monoclinic GaFe$_2$As in P2$_1$, (001) biaxial strain, ε = -1%; DFT-LDA; length of lattice vector a 4.496 angstrom; b-axis length 4.494 angstrom; lattice constant c 4.635 angstrom; D$_{calc}$ 9.098 g cm⁻³; average nearest-neighbour interatomic distance 2.299 angstrom; shortest Ga nearest-neighbour distance 2.338 angstrom
orthorhombic MnZrAs in Pnma; DFT (PBE); magnetization M 0.68 μB per atom
tetragonal SbGa$_2$AlN$_4$ in P$\bar{4}$2m; revPBE; atomic volume 13.7 Å³ per atom
trigonal TaTi in P3m1, P = 6 GPa; PET-OMat-S (machine-learned potential); atomic volume 17.3 Å³ per atom
tetragonal In$_2$AsSb in P4mm, Pmm2 starting configuration; PBE+rVV10L; atomic volume 26.2 Å³ per atom
monoclinic Sn$_2$STe in Pm, (010) biaxial strain, ε = -0.75%; DFT (PBE); strain-induced change in total energy 0.539 meV atom⁻¹; average in-plane stress (tensile positive) -0.377 GPa
AgF2H in R-3m; DFT (PBE); B$_0$ 37 GPa
monoclinic NiPdGe$_2$Co$_4$O$_8$ in C2/m; DFT (PBE) (remark: doubtful); highest spin magnetic moment among all atomic sites 0.325 μB
Fe2O3 in R-3c; MACE-MPA-0 (machine-learned potential); atomic volume 10.9 Å³ per atom; vs observed: Fe2O3 (C2/c): volume 10.07 Å³/atom (293 K, diffraction)
monoclinic In$_5$Ag$_4$Au$_3$ in Cm, (010) biaxial strain, ε = -2.25%; SevenNet-0 (machine-learned potential); strain-induced change in total energy 4.902 meV atom⁻¹; average in-plane stress (tensile positive) -1.664 GPa
trigonal Cd$_5$ZnTe$_6$ in P31m, (0001) biaxial strain, ε = +2%; PET-MAD-S 1.6 (machine-learned potential); atomic volume 34.8 Å³ per atom
orthorhombic Al$_2$LuScO$_6$ in Pmma, P = 6 GPa; DFT (PBEsol); electron band mass 1.38 mₑ
orthorhombic AlGaInN$_3$ in Cmc2$_1$, (010) biaxial strain, ε = +1%; DFT (PBEsol) (remark: doubtful); direction-averaged hole mass m$_h$ (harmonic mean) 0.490 mₑ
trigonal MnAs$_2$O$_6$ in P$\bar{3}$1m; DFT (PBEsol); magnetization M 0.56 μB per atom
tetragonal ZnPbTe$_2$ in P$\bar{4}$m2; DFT (PBEsol) (remark: without LO-TO splitting); ω$_{max}$(Γ) 157 1/cm
rhombohedral InHg in R$\bar{3}$m, (0001) biaxial strain, ε = -2.4%; r2SCAN+SOC; density of states N(E) averaged over approximately E$_F$ ± 0.2 eV 0.386 states/eV per atom; Fermi velocity averaged over the Fermi surface 13.08 10⁵ m/s; strain-induced change in total energy 4.217 meV atom⁻¹; average in-plane stress (tensile positive) -1.286 GPa